{"compound": "MgBeCd4Se6", "space_group": "P3m1", "method": "DFT (PBEsol)", "average volume per atom [Å3/atom]": 25.9}
{"compound": "trigonal Pb2Ti6O", "space_group": "P-3m1", "method": "DFT (PBEsol)", "average volume per atom [Å3/atom]": 16.1}
{"compound": "orthorhombic La6GePb2", "space_group": "Amm2", "method": "DFT (r2SCAN)", "average volume per atom [Å3/atom]": 32.8}
{"compound": "hexagonal La2O2S", "space_group": "P-3m1", "system": "+1.5% biaxial strain in the (0001) plane", "measured": "unstrained La2O2S (P-3m1): volume = 19.70 Å³/atom (diffraction)", "method": "MACE-MPA-0 (machine-learned potential)", "average volume per atom [Å3/atom]": 20.3}
{"compound": "tetragonal PtRhSr2Si2", "space_group": "P-4m2", "method": "DFT (r2SCAN)", "average volume per atom [Å3/atom]": 24.7}
{"compound": "triclinic C18H24N2O4", "space_group": "P-1", "system": "pressurized to 1 GPa", "measured": "C18H24N2O4 (P-1) at ambient pressure: volume = 9.02 Å³/atom (93 K, diffraction)", "method": "PET-MAD-S 1.6+D3(BJ) (machine-learned potential)", "average volume per atom [Å3/atom]": 8.0}
{"compound": "tetragonal CuRu8", "space_group": "I4/mmm", "method": "DFT (PBEsol)", "average volume per atom [Å3/atom]": 13.2}
{"compound": "orthorhombic Nb6PbS16", "space_group": "Amm2", "method": "DFT (r2SCAN)", "average volume per atom [Å3/atom]": 23.1}